Simulation summary

At the r²SCAN+D3(BJ)-ATM level, LaTe (space group I4/mmm) shows an average volume per atom of 34 Å³ per atom. Experimentally, LaTe (Fm-3m) has a volume of 33.32 Å³/atom (diffraction).
At the r²SCAN level, hexagonal TaWTe4 (space group P-6m2) (remark: doubtful: it includes the strain energy of another functional's geometry) shows a formation energy from the elements of -0.2 eV/atom.